{"compound": "Zn3CdS4", "space_group": "No. 156", "method": "optB88-vdW", "calculated VBM–CBM gap [eV]": 1.48, "measured": "Cd0.25Zn0.75S (alloy, P63mc): band gap 3.2 eV (film, optical absorption)"}
{"compound": "SnAcMgBr", "space_group": "No. 166", "method": "rVV10", "calculated VBM–CBM gap [eV]": 0.59}
{"compound": "In4CuPt", "space_group": "No. 97", "method": "HSE06 hybrid DFT", "calculated VBM–CBM gap [eV]": 0.00}
{"compound": "iron digermanide", "space_group": "No. 140", "system": "pressure: 6 GPa", "method": "PBEsol+DMFT", "calculated VBM–CBM gap [eV]": 0.00, "measured": "FeGe2 (I4/mcm) at ambient pressure: band gap 0 eV (metallic, no gap)"}
{"compound": "Pt3SiGe", "space_group": "No. 63", "method": "HSE06 hybrid DFT", "calculated VBM–CBM gap [eV]": 0.00}
{"compound": "Hg4Be2TeSe5", "space_group": "No. 8", "method": "HSE06 hybrid DFT", "calculated VBM–CBM gap [eV]": 1.03}
{"compound": "magnesium hexafluoroantimonate", "space_group": "No. 2", "method": "DSH+SOC", "calculated VBM–CBM gap [eV]": 11.31}
{"compound": "TaS2H", "space_group": "No. 160", "method": "GW (G0W0 from HSE06)", "calculated VBM–CBM gap [eV]": 3.16}
{"compound": "VZrC", "space_group": "No. 122", "method": "r2SCAN+SOC", "calculated VBM–CBM gap [eV]": 0.00}
{"compound": "CdV4GaC2", "space_group": "P-6m2", "method": "HSE06 hybrid DFT", "calculated VBM–CBM gap [eV]": 0.00}
{"compound": "Tl2Pt3Sr", "space_group": "No. 191", "method": "HSE06 hybrid DFT", "calculated VBM–CBM gap [eV]": 0.00}
{"compound": "Cu3Mg2Ca", "space_group": "No. 123", "method": "HSE12", "calculated VBM–CBM gap [eV]": 0.00}
{"compound": "Ag2CdGeCl6", "space_group": "R3", "system": "on the lattice of Ag2PbGeCl6", "method": "HSE06 hybrid DFT", "calculated VBM–CBM gap [eV]": 3.69}
{"compound": "MgCdS2", "space_group": "No. 123", "method": "HSE06 hybrid DFT", "calculated VBM–CBM gap [eV]": 1.23}
{"compound": "cubic zinc(II) selenide", "method": "HSE06 hybrid DFT", "calculated VBM–CBM gap [eV]": 2.55, "measured": "band gap 2.69 eV (direct)"}
{"compound": "MoTaSi2", "space_group": "No. 25", "method": "HSE06 hybrid DFT", "calculated VBM–CBM gap [eV]": 0.00}
{"compound": "Na2K2CsH5", "space_group": "No. 12", "method": "r2SCAN meta-GGA", "calculated VBM–CBM gap [eV]": 2.99}
{"compound": "K2Cs2OCl2", "space_group": "No. 139", "method": "DFT-LDA", "calculated VBM–CBM gap [eV]": 1.15}
{"compound": "chalcopyrite silver thiogallate", "system": "ε_[001] = +1.5%, uniaxial", "method": "WC", "calculated VBM–CBM gap [eV]": 1.01, "measured": "unstrained AgGaS2 (I-42d): band gap 2.65 eV"}
{"compound": "molybdenum dinitride", "space_group": "No. 194", "system": "ε_[1-100] = +1.6%, uniaxial", "method": "RS-DDH", "calculated VBM–CBM gap [eV]": 1.36}
{"compound": "beta-cristobalite-type GeO2", "space_group": "I-42d", "method": "DD-RSH-CAM", "calculated VBM–CBM gap [eV]": 8.41, "measured": "GeO2 (rutile, P42/mnm): band gap 4.6 eV"}
{"compound": "Pb2Hg4Se3S3", "space_group": "P1", "method": "GW (G0W0 from HSE06)", "calculated VBM–CBM gap [eV]": 2.16}
{"compound": "Ca2BiSb2", "space_group": "Immm", "system": "+1.2% biaxial strain in the (100) plane", "method": "HSE06 hybrid DFT", "calculated VBM–CBM gap [eV]": 0.00}
{"compound": "Na4KCl5", "space_group": "No. 166", "method": "HSE06 hybrid DFT", "calculated VBM–CBM gap [eV]": 6.35}
{"compound": "germanium(IV) sulfide", "space_group": "No. 122", "system": "-1.5% isotropic strain within the (001) plane", "method": "HSE06 hybrid DFT", "calculated VBM–CBM gap [eV]": 3.75, "measured": "unstrained GeS2 (amorphous, glass): optical gap 3.2 eV (approximate)"}
{"compound": "Au3Mg3Ge", "space_group": "No. 166", "method": "HSE06 hybrid DFT", "calculated VBM–CBM gap [eV]": 0.00}
{"compound": "In2PAs", "space_group": "No. 160", "system": "under biaxial strain of +3% in the (0001) plane, other dimensions fixed", "method": "r2SCAN+D3(BJ)", "calculated VBM–CBM gap [eV]": 0.15}
{"compound": "Pb2SnSSeTe", "space_group": "No. 38", "method": "HSE06 hybrid DFT", "calculated VBM–CBM gap [eV]": 0.43}
{"compound": "LuFrSe2", "space_group": "No. 194", "method": "DD-r2SCANH", "calculated VBM–CBM gap [eV]": 3.26}
{"compound": "Li3Tl", "space_group": "Fm-3m", "system": "+0.5% biaxial strain in the (111) plane", "method": "r2SCAN meta-GGA", "calculated VBM–CBM gap [eV]": 0.00}
{"compound": "Ag2ZnGeSe2Te2", "space_group": "C2", "method": "GW (G0W0 from r2SCAN)", "calculated VBM–CBM gap [eV]": 0.32}
{"compound": "rhombohedral Bi2Se3", "space_group": "R-3m", "system": "+2.4% uniaxial strain along [11-20]", "method": "rVV10", "remark": "doubtful: the gap is so narrow that the bands may be crossed or inverted", "calculated VBM–CBM gap [eV]": 0.06, "measured": "unstrained Bi2Se3 (rhombohedral tetradymite, R-3m): band gap 0.22 eV (10 K, luminescence)"}